Crystal & Symmetry & Case & Method & Remark & Result & measured \\
\hline
ordered WS1.5Se0.5 & Cm, #8 & - & r2SCAN+D3(BJ) & - & volume 18.6 Å³ per atom & - \\
Au4V & C2/m, #12 & +3% (100) biaxial strain & HSE06 & - & density of states within about 0.4 eV of the Fermi level 0.236 states/eV per atom; largest spin moment on one atom 2.568 μB; energy relative to the unstrained cell 12.91 meV/atom; mean in-plane stress, positive in tension 3.777 GPa & unstrained Au4V (I4/m): ordered moment 1 μB (for V, pulsed-field magnetization) \\
ordered AlTe0.25Se0.5S0.25 & P3m1, #156 & - & PBEsol+D3(BJ) & - & hole mass (harmonic mean over directions) 0.306 m_e & - \\
CO2 & Fm-3m & - & RPA@r2SCAN & - & formation energy 2.42 eV per atom & - \\
C3H9Br2ITe & C2/c, #15 & - & BEEF-vdW & doubtful & electron effective mass 4.37 electron masses & - \\
rock-salt magnesium monosulfide & - & - & G0W0+BSE & - & refractive index at 589 nm with excitons 2.481 & refractive index 2.271 (B1, at 589 nm) \\
CoNb3Ni2Si3 & P3m1, #156 & - & MACE-MPA-0 (machine-learned potential) & - & volume 15.1 Å³ per atom & - \\
layered perovskite O4Sr2V & - & -1.5% (001) biaxial strain & mBEEF & - & density of states within about 0.2 eV of the Fermi level 0.213 states/eV per atom; spin polarisation near the Fermi level 99.44 %; largest spin moment on one atom 1.052 μB & - \\
cubic cadmium monosulfide & F-43m, #216 & - & v2-sregTM & - & electron effective mass 0.14 electron masses & CdS (wurtzite, P63mc): electron mass 0.21 m_e (300 K) \\
NaMnO2 & P2/c & -0.75% uniaxial strain along [001] & PBEsol & - & largest spin moment on one atom 3.429 μB; energy relative to the unstrained cell 0.258 meV/atom; uniaxial stress, positive in tension -0.814 GPa & unstrained NaMnO2 (C2/m): ordered moment 2.92 μB (for Mn) \\
Al4NbRu5 & P4/mmm, #123 & at p = 3 GPa & PBEsol & - & volume 13.5 Å³ per atom & - \\
LiPtSr2 & R3m, #160 & - & rMS-RPBEl & doubtful & mean Fermi velocity 4.338 10⁵ m/s & - \\